vacancy-ordered double perovskite Cl₆Rb₂Te, (111)-oriented surface, 18.3 Å film by HSE06@PBE -> calculated band-gap energy 3.5 eV; vs expt.: bulk Cl6Rb2Te (Fm-3m): optical gap 2.38 eV (300 K, diffuse reflectance)
F₆Li₂Pt [P4₂/mnm, no. 136] by DFT (LDA) -> calculated band-gap energy 2.4 eV